Task: estimate the HISS result for LuCoSi (space group P4/nmm) (remark: without LO-TO splitting).
Answer: highest optical phonon frequency at Γ 388 cm⁻¹

Task: estimate the SevenNet-l3i5 (machine-learned potential) result for Ti₂Cr (space group Cmcm) (biaxial ε∥ = -1.5%, (001) plane) (remark: without LO-TO splitting).
Answer: highest optical phonon frequency at Γ 264 cm⁻¹

Q: What does PBEsol give for ScAgPb (space group F-43m) (remark: without LO-TO splitting)?
A: The highest optical phonon frequency at Γ is 188 cm⁻¹.

Q: What does PBEsol give for orthorhombic silver aluminate (ε_[001] = +4.5%, uniaxial) (remark: without LO-TO splitting)?
A: The highest optical phonon frequency at Γ is 809 cm⁻¹.
Measurements on unstrained AgAlO2 (3-layer polytype, R-3m) find a highest zone-centre phonon of 711 cm⁻¹ (powder, Raman).